Computed values

Experiment gives FeS (P4/nmm) a volume of 16.98 Å³/atom (diffraction). We ran LDA on FeS in P4/nmm and found that its V/N is 15.0 Å³ per atom.

When Al8Se5S3 in P3m1, No. 156 is calculated with PET-OMat-S+D3(BJ) (machine-learned potential), the V/N is 23.3 Å³ per atom.

We ran PET-OMat-S (machine-learned potential) on NbMo2CN2 in P-6m2, No. 187 (under biaxial strain of +1% in the (11-20) plane) and found that its V/N is 10.7 Å³ per atom.

As measured, unstrained LaScO3 (Pnma) has a volume of 13.31 Å³/atom (diffraction). We ran MACE-MPA-0 (machine-learned potential) on perovskite LaScO3 (+4.5% uniaxial strain parallel to [100]) and found that its V/N is 13.8 Å³ per atom.

We ran PBEsol on Co2ZrSi6 in P-3m1 (+2% biaxial strain in the (11-20) plane) and found that its V/N is 14.7 Å³ per atom.

We ran PBE on NaLiB2O4 in I-4 (I-4 order with 33% unlike pairs) and found that its V/N is 8.1 Å³ per atom.

When Cs2Zn2Cl3Br3 in P-6m2, No. 187 (under biaxial strain of +1.2% in the (10-10) plane) is calculated with PET-OMat-S (machine-learned potential), the V/N is 32.7 Å³ per atom.

When In3Al2As4P in R3m, No. 160 is calculated with PBE, the V/N is 26.4 Å³ per atom.

When In2Ga3AlAs6 in P3m1, No. 156 (under biaxial strain of +1% in the (0001) plane) is calculated with PBEsol, the V/N is 24.9 Å³ per atom.

We ran r2SCAN on K2TaVO6 in Fm-3m, No. 225 and found that its V/N is 11.8 Å³ per atom.

Experimentally, unstrained CdP4 (P21/c) has a volume of 20.67 Å³/atom (diffraction). When CdP4 in P21/c, No. 14 (+1.5% uniaxial strain parallel to [001]) is calculated with PBEsol, the V/N is 20.2 Å³ per atom.

Experiment gives SiC (R3m) a volume of 10.36 Å³/atom (diffraction). When SiC in Imm2, No. 44 is calculated with GFN1-xTB (tight binding), the V/N is 12.1 Å³ per atom.